First-principles data

Compound  Space group  System  Functional  Remark  Result  experimental value
NbW2MoS8  P3m1, no. 156  (0001)-plane biaxial strain: +1%  PBE+D3(BJ)  -  V/N 17.9 Å³ per atom  -
LiSbO2  P3m1, no. 156  pressurized to 1 GPa  PBE+D3(BJ)  doubtful  effective mass of electrons 1.71 m0  -
H2ZrMoO6  R-3, no. 148  -  DFT (PBE)  -  effective mass of electrons 0.65 m0  -
BaSiF6  P2/m, no. 10  -  DFT (r2SCAN)  -  V/N 13.7 Å³ per atom  BaSiF6 (R-3m): volume = 13.08 Å³/atom (diffraction)
MgSiO3  R32, no. 155  -  rigid-ion Morse (force field)  -  incompressibility 215 GPa  MgSiO3 (GdFeO3-type perovskite, Pnma): bulk modulus = 254 GPa (isothermal, from high-pressure compression)
HfVTi2Si4  Pmm2  -  PET-OMat-S (machine-learned potential)  -  E_f -0.45 eV/atom  -
ordered Sn0.3Ge0.7  R3m, no. 160  +2.25% biaxial strain in (0001), no Poisson relaxation  PET-OMat-S (machine-learned potential)  -  strain energy 9.346 meV per atom; average in-plane normal stress (+ tensile, − compressive) 2.297 GPa  -
Ta2NbN3  P-6, no. 174  -  MACE-MPA-0 (machine-learned potential)  without LO-TO splitting  highest optical phonon frequency at Γ 547 cm^-1  -
BaSrCoNiO5  Pmmm, no. 47  pressurized to 6 GPa  DFT (LDA)  -  V/N 11.6 Å³ per atom  -
Ta2PtCu  P4/mmm, no. 123  -  SevenNet-l3i5 (machine-learned potential)  -  V/N 16.1 Å³ per atom  -
PtCoOSe  R3m, no. 160  (10-10)-plane biaxial strain: -3.6%  DFT (PBE)  -  c 19.28 Å; mass density 10.45 g cm⁻³; average nearest-neighbor distance 2.039 Å; minimum first-shell coordination distance d_min of O 1.960 Å; longest center-to-vertex distance in the O coordination polyhedron 2.064 Å; (10-10) out-of-plane strain 4.920 %  -
ScNiP  Pnma  -  DFT (r2SCAN)  -  average DOS within approximately ±0.4 eV of the Fermi level 0.222 states/eV per atom  -
Fe3NiB2  Fmm2, no. 42  -  DFT (LDA)  -  longest center-to-vertex distance in the Fe coordination polyhedron 2.637 Å  -
AgInTe2  I-42d  -  PET-MAD-S 1.6 (machine-learned potential)  -  incompressibility 40 GPa  bulk modulus = 34.01 GPa (powder)
Fe6Co5Ni  Cmmm  +0.5% biaxial strain in the (001) plane  CHGNet 0.3.0 (machine-learned potential)  doubtful: it relaxed to a cell whose proportions differ from the given one's by over 8%  strain energy 0.257 meV per atom; average in-plane normal stress (+ tensile, − compressive) 0.764 GPa  -
In2ScAlN4  R3m  +1% biaxial strain in the (0001) plane, other dimensions held  DFT (PBEsol)  -  average nearest-neighbor distance 2.225 Å; minimum first-shell coordination distance d_min of Al 2.141 Å; longest center-to-vertex distance in the Al coordination polyhedron 2.164 Å  -
HfNiPb5  P4/mmm, no. 123  -  BLYP  -  calculated band gap Eg 0.00 eV  -
NaTaO3  R3c, no. 161  -  DFT (r2SCAN)  -  c44 66.54 GPa; max. Γ phonon freq. (computed cell) 953.7 cm^-1; ν (Hill average) 0.264; longitudinal sound velocity vl (polycrystalline) 5.961 km s⁻¹; transverse sound velocity vt of the polycrystalline aggregate 3.377 km s⁻¹; Debye temperature ΘD from the average sound velocity 490.6 K  -
ordered Ba0.25Sr0.75Pb  Cm, no. 8  (001)-plane biaxial strain: +0.5%  DFT (PBE)  -  V/N 39.0 Å³ per atom  -
Hf3NbFe8  P3m1  -0.8% uniaxial strain along [0001]  DFT (PBE)  -  average DOS within approximately ±0.4 eV of the Fermi level 1.027 states/eV per atom; degree of spin polarisation around EF -8.95 %; largest local spin magnetic moment μ_spin 1.744 Bohr magnetons; strain energy 0.672 meV per atom; uniaxial tensile stress (negative in compression) -1.921 GPa  -
ordered Hf0.5Ti0.5B  P21/m, no. 11  (001)-plane biaxial strain: -0.5%  DFT (PBE)  -  longest center-to-vertex distance in the B coordination polyhedron 1.848 Å; (001) out-of-plane strain 0.262 %  -
PbSnAs2  R3m, no. 160  -  DFT (PBE)  -  calculated band gap Eg 0.21 eV  -
In3As2Sb  Imm2  -  DFT (PBEsol)  doubtful  G_Hill 23.99 GPa; VRH-averaged elastic modulus E 62.17 GPa; ν (Hill average) 0.296; empirically predicted hardness HV 3.623 GPa; longitudinal sound velocity vl (polycrystalline) 3.832 km s⁻¹; transverse sound velocity vt of the polycrystalline aggregate 2.064 km s⁻¹  -
ordered Sn0.75Ge0.25O2  C2/m, no. 12  -1.5% [100] uniaxial strain  DFT (PBE)  -  V/N 11.8 Å³ per atom  -
Ga2B2N3As  Pmm2, no. 25  pressurized to 4 GPa  rVV10  -  longest center-to-vertex distance in the B coordination polyhedron 1.686 Å; volumetric strain -9.982 %  -
amakinite (H2FeO2)  -  -  r2SCAN+rVV10  -  V/N 8.1 Å³ per atom  H2FeO2 (Cmcm): volume = 7.45 Å³/atom (diffraction)
antiperovskite Mn3PdN  -  -  PET-OMat-S (machine-learned potential)  not the ground state  V/N 12.2 Å³ per atom  volume = 12.60 Å³/atom (diffraction)
delta2-MoN  -  pressurized to 5 GPa  optB86b-vdW  -  average DOS within approximately ±0.2 eV of the Fermi level 0.471 states/eV per atom; average band velocity magnitude at EF 6.909 10⁵ m/s  -
CrNbSe4  Cmmm, no. 65  lattice parameters set to CrNbS4 values  DFT (PBEsol)  -  average nearest-neighbor distance 2.318 Å; average distance from the Se site to its 3 nearest neighbors 2.372 Å  -
CoNi4Si10  I4/m, no. 87  -  DFT (LDA)  -  average DOS within approximately ±0.4 eV of the Fermi level 0.232 states/eV per atom  -
Zn5S2Se2Te  I-4m2  -  DFT (PBE)  -  unit cell dimension a 4.050 Å; c 28.38 Å; mass density 4.828 g cm⁻³; average nearest-neighbor distance 2.453 Å  -
GeSi5N8  R-3m  -  DFT (LDA)  -  calculated minimum direct band gap 2.193 eV  -